First-principles data

Measurements on unstrained La2O3 (P-3m1) find a band gap of 6.0 eV (indirect, approximate). When A-lanthanum sesquioxide (+1.5% axial strain in the [1-100] direction) is calculated with DFT (PBE), the calculated energy gap is 3.79 eV.

When LaYHf2O7 (space group Imma) (+0.5% biaxial strain in the (100) plane) is calculated with DFT (PBEsol), the longest center-to-vertex distance in the O coordination polyhedron is 2.357 Å and the lattice strain perpendicular to the (100) planes is -0.385 %.

We ran DFT (PBE) on RuMnPtNi (space group #47) and found that its E_form is -0.10 eV/atom.

When Pb3ZrHf2O9 (space group #38) is calculated with DFT (PBEsol), the reciprocal of the direction-averaged inverse hole effective mass is 0.562 m₀.

We ran DFT (PBEsol) on Pb2TiSnO6 (space group Pmm2) and found that its calculated energy gap is 2.26 eV.

When TiW2NbSi4 (space group #25) is calculated with DFT (PBE), the density of states within about 0.2 eV of the Fermi energy is 0.462 states/eV per atom.

When HfTiFe2H2 (space group #38) is calculated with DFT (PBE), the cell volume per atom is 10.4 Å³ per atom.

When Y2InGaO6 (space group #187) (biaxially strained by -1% in the (10-10) plane) is calculated with DFT (PBEsol), the calculated energy gap is 2.36 eV.

We ran DFT (PBE) on Ti6Co16SiAs6 (space group #225) and found that its length of lattice vector a is 11.25 Å.

As measured, YB2 (P6/mmm) has a volume of 12.12 Å³/atom (diffraction). We ran rSCAN on AlB2-type yttrium diboride and found that its cell volume per atom is 12.1 Å³ per atom.

In experiments on NiSi (Pnma), the highest zone-centre phonon is 398 cm⁻¹ (film, Raman scattering at room temperature). When nickel monosilicide (space group #59) (-0.75% axial strain in the [100] direction) is calculated with DFT (PBEsol) (remark: without LO-TO splitting), the ω_max(Γ) is 415 cm^-1.

We ran PET-OMat-S (machine-learned potential) on LaIn3 (space group #221) (lattice fixed to that of LuIn3) and found that its lowest optical phonon frequency at Γ (imaginary shown as negative) is 91.27 cm^-1.

When CoCu5Sn6 (space group #148) (biaxially strained by +1.5% in the (0001) plane) is calculated with DFT (PBE), the cell volume per atom is 19.2 Å³ per atom.

When Bi2Ga2Al2Se9 (space group #55) is calculated with DFT (PBEsol), the E_form is -0.45 eV/atom.

When LaYGa2O6 (space group #155) is calculated with DFT (PBEsol), the calculated energy gap is 3.43 eV.

We ran r2SCAN meta-GGA on B4P2AsSb (space group #25) (+1% axial strain in the [001] direction) and found that its longest center-to-vertex distance in the P coordination polyhedron is 2.025 Å and its mean strain normal to the load axis is -0.182 %.